Computed values

formula  space group  system  method  remark  result  experiment
dicobalt germanide  Pnma, #62  -  LDA  doubtful  volume per atom 10.8 Å³/atom  -
Zr2TiMoSi8  P2, #3  -  PET-OMat-S (machine-learned potential)  -  GH 101.2 GPa; VRH Young's modulus 245.1 GPa  -
Mn3CrGeO7  P6_3, #173  -  PBE+U  -  largest local spin magnetic moment μ_spin 4.500 Bohr magnetons  -
rhombohedral perovskite BiAlO3  -  -  PBE+D3(BJ)  -  E_f -2.15 eV/atom  -
W3HfS8  P-6m2, #187  -  rev-vdW-DF2  doubtful: it includes the strain energy of another functional's geometry  E_f -1.04 eV/atom  -
Ca2PBr  P-6m2, #187  -  revTPSS  -  volume per atom 31.8 Å³/atom  -
RuNiSi2  P21  +0.8% biaxial strain in the (100) plane  LDA  -  lowest zone-center optical phonon frequency (negative if imaginary) 142.8 cm^-1  -
alpha-cristobalite silicon(IV) oxide  -  -  MACE-MPA-0 (machine-learned potential)  -  volume per atom 15.5 Å³/atom  volume 14.35 Å³/atom (diffraction)
wurtzite gallium monoarsenide  -  -  PBE+D3(BJ)  -  volume per atom 23.2 Å³/atom  GaAs (F-43m): volume 22.59 Å³/atom (diffraction)
Sc2LaAlO6  R3, #146  -  PBEsol  doubtful  orientationally averaged effective hole mass (harmonic average) 2.046 m_e  -
Ni2NCl  P-4m2, #115  -  PBE  doubtful: it includes the strain energy of another functional's geometry  E_f 0.14 eV/atom  -
Hf2Ti3N5  C2/m  -2.4% biaxial strain in the (001) plane  SevenNet-0 (machine-learned potential)  -  volume per atom 10.3 Å³/atom  -